Compound	Space group	Case	observed	Method	Remark	Result
Nb₃V₂N₅	I4/mmm, tetragonal	-	-	DFT (PBEsol)	-	energy of formation -1.2 eV per atom
CaMnBi₂	P4/nmm, tetragonal	-	-	PW91	not the ground state	net moment 1.0 μB per atom
SnSiO₄	Cmmm, orthorhombic	(001) biaxial strain, ε = -1%	-	DFT (PBE)	-	volume 10 Å³ per atom
VTiNbO₆	Cm, monoclinic	(001) biaxial strain, ε = +3%	-	DFT (PBE)	-	net moment 0.2 μB per atom
H₂PbNi₂As₂O₁₀	C2/m, monoclinic	-	-	DFT (PBE)	not the ground state	volume 12 Å³ per atom
TiTaN₂	P4/mmm, tetragonal	-	-	DFT (PBE)	-	energy of formation -1.3 eV per atom
Ca4NSbBr2	I-4m2	at 4 GPa	-	revPBE+D3(BJ)	-	mean electron mass 0.37 electron masses
V₂SSe₃	P3m1, trigonal	(0001) biaxial strain, ε = -2%	-	PBE+D3(BJ)	-	lattice constant a 3.190 Å; lattice constant c 12.27 Å; density 5.694 g/cm³; mean distance to the nearest neighbour 2.420 Å; shortest distance from V to its first shell of neighbours 2.330 Å; longest distance from V to its first shell of neighbours 2.483 Å
HgAsSe2	R-3m	-	-	PET-OMat-S (machine-learned potential)	-	bulk modulus 52 GPa
PbVCrO₄	Pnma, orthorhombic	-	-	PBE+U	-	lattice constant a 9.728 Å; lattice constant b 3.134 Å; lattice constant c 10.99 Å
ScTaCl₈	P2, monoclinic	-	-	GLLB-SC	doubtful	hole mass (harmonic mean over directions) 2.303 m_e
WMo₃Se₃S₃Te₂	Pm, monoclinic	(001) biaxial strain, ε = +3%	-	PBE+D3(BJ)	-	energy relative to the unstrained cell 22.85 meV/atom; mean in-plane stress, positive in tension 5.953 GPa
HfZrGe₂O₈	I4̄, tetragonal	-	-	GW (G0W0@PBE)	-	computed band gap 5.8 eV
BYNO (Ba₂YNbO₆)	Fm3̄m, cubic	(110) biaxial strain, ε = -0.75%	unstrained Ba2YNbO6 (Fm-3m): static permittivity 29 (ceramic, 300 K, at 4.9 GHz)	DFT (PBE)	-	static permittivity 75
monoclinic RbTaO3	C2/m	+2.4% uniaxial strain along [010]	-	HSE06@PBE	-	computed band gap 5.3 eV
Ba2PbSnO6	P4/mmm	-0.5% biaxial strain in the (001) plane	-	r2SCAN meta-GGA	-	volume 15 Å³ per atom
FeGa	Pm3̄m, cubic	cell parameters taken from RuGa	-	MACE-MPA-0 (machine-learned potential)	without LO-TO splitting	top optical phonon 176 cm⁻¹
LaFeO3	R-3c	started as R-3c	LaFeO3 (Pnma): formation enthalpy -2.848 eV/atom (298 K)	PBE+rVV10L	doubtful: it includes the strain energy of another functional's geometry	energy of formation -2.5 eV per atom
Al₂NP	P3m1, trigonal	(0001) biaxial strain, ε = -0.5%	-	DFT (PBEsol)	-	lowest optical phonon at the zone centre (negative if imaginary) 141.2 cm⁻¹
ScInGa₂O₆	R3, rhombohedral	-	-	MACE-MPA-0 (machine-learned potential)	-	shear modulus (Hill average) 72.65 GPa; Young's modulus (Hill average) 191.6 GPa; elastic constant C11 295.3 GPa; elastic constant C12 144.6 GPa; elastic constant C13 109.4 GPa; elastic constant C33 273.2 GPa
MoP2	P63/mmc	-	MoP2 (orthorhombic Cmc21): band gap 0 eV (metallic, no gap)	vdW-DF	-	computed band gap 0.0 eV
CsTlVO₃	Cmcm, orthorhombic	-	-	r2SCAN meta-GGA	-	net moment 0.2 μB per atom
GeZrO₄	Cmmm, orthorhombic	+2% uniaxial deformation along [010]	unstrained GeZrO4 (I41/a): highest zone-centre phonon 802 cm⁻¹ (powder, Raman spectroscopy)	DFT (PBEsol)	without LO-TO splitting	top optical phonon 761 cm⁻¹
ZnSiN2	P-6m2	-	-	optB88-vdW	-	density of states within about 0.2 eV of the Fermi level 0.270 states/eV per atom; mean Fermi velocity 4.999 10⁵ m/s
WMo₃S₅Se₃	Pm, monoclinic	+3% uniaxial deformation along [010]	-	PBE+D3(BJ)	-	longest distance from S to its first shell of neighbours 2.429 Å; mean transverse strain -0.550 %
stannite copper cadmium germanium selenide	I4̄2m, tetragonal	(110) biaxial strain, ε = -1.5%	-	r2SCAN meta-GGA	-	volume 23 Å³ per atom
CuBSe₂	P3m1, trigonal	-	-	DFT (PBE)	-	volume 18 Å³ per atom
Ni₃Sn₃Sb	Cm, monoclinic	-	-	PET-OMat-S (machine-learned potential)	-	energy of formation -0.2 eV per atom
SnSSe	P6₃mc, hexagonal	under 1 GPa	-	r2SCAN+D3(BJ)	-	density of states within about 0.2 eV of the Fermi level 0.277 states/eV per atom
Mn3VO4F3	R3	-	-	r2SCAN meta-GGA	-	largest spin moment on one atom 4.510 μB
GaAlBN₃	P3m1, trigonal	-	-	r2SCAN meta-GGA	-	mean electron mass 0.40 electron masses
cotunnite-type strontium hydride	Pnma, orthorhombic	(001) biaxial strain, ε = -2.4%	-	DFT (PBE)	without LO-TO splitting	top optical phonon 1060 cm⁻¹